{"formula": "tetragonal FeLi₂Te₂", "sg": "P4̄m2, #115", "case": "+0.5% equibiaxial strain in (001)", "xc": "DFT-PBEsol", "remark": "not the ground state", "theoretical bandgap [eV]": 0.00}
{"formula": "monoclinic Al₄NbTa", "sg": "P2, #3", "xc": "SCAN", "DOS near EF (about ±0.4 eV) [states/eV per atom]": 0.694}
{"formula": "wurtzite AlP", "case": "+1% uniaxial strain parallel to [11̄00]", "xc": "GFN1-xTB (tight binding)", "remark": "without LO-TO splitting", "highest-frequency Γ mode without LO–TO splitting [cm⁻¹]": 370}
{"formula": "orthorhombic YSc₂N₃", "sg": "Immm, #71", "xc": "DFT-PBE", "remark": "without LO-TO splitting", "highest-frequency Γ mode without LO–TO splitting [cm⁻¹]": 535}
{"formula": "CrSBr", "case": "ultrathin sheet", "xc": "WC", "electron affinity (EA) [eV]": 5.45}
{"formula": "rhombohedral Ga₇Sb₂As₅", "sg": "R3m, #160", "xc": "SevenNet-l3i5 (machine-learned potential)", "formation enthalpy [eV atom⁻¹]": -0.27}
{"formula": "tetragonal Al₂YLaO₆", "sg": "P4/mmm, #123", "case": "shear strain of +1.5% between the [110] and [001] directions", "xc": "DFT-PBE", "theoretical bandgap [eV]": 3.12}
{"formula": "monoclinic TaInS₂Se₂", "sg": "Pm, #6", "xc": "r²SCAN+D3(BJ)", "formation enthalpy [eV atom⁻¹]": -0.82}
{"formula": "trigonal NbTiHfN₃", "sg": "P3m1, #156", "xc": "WC", "DOS near EF (about ±0.2 eV) [states/eV per atom]": 0.379}
{"formula": "orthorhombic LiNaB₂H₈", "sg": "Amm2, #38", "xc": "HSE06@PBE", "theoretical minimum direct band gap [eV]": 7.902}
{"formula": "tetragonal Al₃CuLa", "sg": "I4mm, #107", "xc": "RPBE", "remark": "doubtful: it includes the strain energy of another functional's geometry", "formation enthalpy [eV atom⁻¹]": -0.49}
{"formula": "Nb2S5", "sg": "P2/m", "case": "at 7.5 GPa", "xc": "DFT-PBE", "remark": "doubtful: it includes the strain energy of another functional's geometry", "enthalpy difference with respect to the I4/mmm structure [meV atom⁻¹]": -479.8}
{"formula": "tetragonal TaHfC₂", "sg": "P4/mmm, #123", "xc": "PET-MAD-S 1.6 (machine-learned potential)", "remark": "without LO-TO splitting", "highest-frequency Γ mode without LO–TO splitting [cm⁻¹]": 609}
{"formula": "wurtzite SiGe", "sg": "P6₃mc, #186", "xc": "HSEsol", "theoretical minimum direct band gap [eV]": 1.047}
{"formula": "NiPS3", "sg": "C2/m", "case": "+1.5% biaxial strain in the (001) plane", "xc": "DFT (LDA)", "highest spin moment of any atom [Bohr magnetons]": 1.045, "measured": "unstrained NiPS3 (monoclinic layered honeycomb, C2/m): ordered moment = 1.05 μB (for Ni, quoted from earlier experiment)"}
{"formula": "orthorhombic BaSi", "sg": "Cmcm, #63", "xc": "DFT-PBEsol", "remark": "doubtful", "Fermi velocity averaged over the Fermi surface [10⁵ m/s]": 2.893}